With SCAN, we obtain for Ga5P2As2Sb (Imm2) a hole mass (harmonic mean over directions) of 0.123 m_e.
Calculations on tetragonal Sn5Cu3O8 (#99) ((001) biaxial strain, ε = -2.25%) with PBEsol yield a density of states within about 0.4 eV of the Fermi level of 0.258 states/eV per atom.
Calculations on orthorhombic LiAg3O2 (#72) with PBEsol yield a longest distance from Ag to its first shell of neighbours of 2.108 Å.
With r2SCAN+rVV10, we obtain for trigonal BiVS2Se2 (#156) a magnetic moment of 0.16 μB/atom.
With rVV10, we obtain for hexagonal SnReS4 (#187) (pressure: 1 GPa) a density of states within about 0.2 eV of the Fermi level of 0.395 states/eV per atom.
With revPBE, we obtain for tetragonal Sr2TiSnO6 (#123) a calculated band gap of 1.99 eV.
Calculations on NbReS2Te2 (Pmn21) (+2.4% biaxial strain in the (001) plane) with LDA yield a volume of 21.3 Å³/atom.
With AM05, we obtain for cubic ScMg3 (#221) a bulk modulus of 45 GPa.
With PBE, we obtain for rhombohedral BaAl2ZrO6 (#155) an electron effective mass of 0.88 m_e.
With MACE-MPA-0 (machine-learned potential), we obtain for trigonal SrAl2Si2 (#164) (pressure: 1 GPa) a volume of 22.2 Å³/atom.
Calculations on hexagonal In2SbI (#186) with LDA yield a hole mass (harmonic mean over directions) of 0.339 m_e.
Calculations on orthorhombic nickel monosilicide (#59) (uniaxial [010] strain of +2.4%) with PBEsol yield a volume of 11.3 Å³/atom. Experimentally, unstrained NiSi (Pnma) has a volume of 12.09 Å³/atom (diffraction).
Calculations on hexagonal Co2Ni2SiGe (#187) with PBE yield a formation energy of -0.31 eV/atom.
Calculations on glaserite-type K3NaCr2O8 (uniaxial [0001] strain of -1%) with SevenNet-l3i5 (machine-learned potential) yield an energy relative to the unstrained cell of 0.298 meV/atom and a uniaxial stress, positive in tension of -0.579 GPa.
Calculations on rhombohedral WMoSiN (#160) (pressure: 1.5 GPa) with PBEsol yield a lattice constant a of 2.815 Å, a lattice constant c of 21.13 Å, a density of 11.05 g/cm³, a mean distance to the nearest neighbour of 2.271 Å and a mean distance from the W site to its 3 nearest neighbours of 2.136 Å.
With vdW-DF-cx, we obtain for cubic perovskite lanthanum gallate an energy relative to the R-3c structure of 48.03 meV/atom.
Calculations on trigonal ordered Cd0.5Zn0.5Te (#156) (+3% biaxial (0001) strain at constant perpendicular cell length) with LDA (remark: without LO-TO splitting) yield a highest zone-center phonon of 171 cm-1.
Calculations on orthorhombic VOTe (#31) with PET-OMat-S (machine-learned potential) (remark: doubtful: it relaxed to a cell whose proportions differ from the given one's by over 8%; without LO-TO splitting) yield a highest zone-center phonon of 536 cm-1.
Calculations on trigonal NaNiW2O8 (#164) with r²SCAN yield a magnetic moment of 0.25 μB/atom.
Calculations on orthorhombic ordered Hf2.5Zr2.5Pt3 (#38) with PBEsol yield a calculated band gap of 0.00 eV.
With PET-MAD-S 1.6 (machine-learned potential), we obtain for V3B4 (Immm) (+1% biaxial strain in the (010) plane) an energy relative to the unstrained cell of 3.192 meV/atom and a mean in-plane stress, positive in tension of 6.029 GPa.
With PBEsol, we obtain for orthorhombic tridymite (silica) (#20) (+1.5% biaxial (001) strain at constant perpendicular cell length) an energy relative to the unstrained cell of 0.818 meV/atom and a mean in-plane stress, positive in tension of 0.858 GPa.
Calculations on W2O3S3 (Cmm2) with rev-vdW-DF2 yield a longest distance from O to its first shell of neighbours of 1.914 Å.
Calculations on Cs4CdAsP (R3m) with PBEsol yield a volume of 44.7 Å³/atom.